Simulation summary

In₃AsS₃ (space group P2₁/m) | r²SCAN (remark: without LO-TO splitting) | ω_max(Γ) 340 cm⁻¹
C₈H₈O₂Te₂ (space group P1̄) | r²SCAN+D4 (remark: doubtful: it includes the strain energy of another functional's geometry) | formation energy per atom -0.10 eV atom⁻¹
Ti₃Nb₂V₂N₇ (space group R3m) | LAK | electronic density of states near the Fermi level (within about 0.4 eV) 0.567 states/eV per atom
La₅Ag₄Zn (space group P4/mmm) | PET-OMAD-S (machine-learned potential) (remark: doubtful: it relaxed to a cell whose proportions differ from the given one's by over 8%) | bulk modulus B0 52 GPa
1T-germanium disulphide (space group P3̄m1) | r²SCAN+D3(BJ) | formation energy per atom -0.35 eV atom⁻¹; vs measured: GeS2 (P21/c): formation enthalpy = -125 kJ/mol (at 298 K, by fluorine bomb calorimetry)
Co₄NiPt₄Cu (space group Cm), under 1.5 GPa pressure | HSE12s | electronic density of states near the Fermi level (within about 0.2 eV) 0.320 states/eV per atom | spin polarisation near the Fermi level -20.98 % | maximum atom-resolved spin moment 2.504 μB
Co2PdSi2 (space group P4/mbm) | GGA-PBEsol | calculated Eg 0.00 eV
Y6Ir4AgAu (space group I4/mmm) | MACE-MPA-0 (machine-learned potential) | bulk modulus B0 101 GPa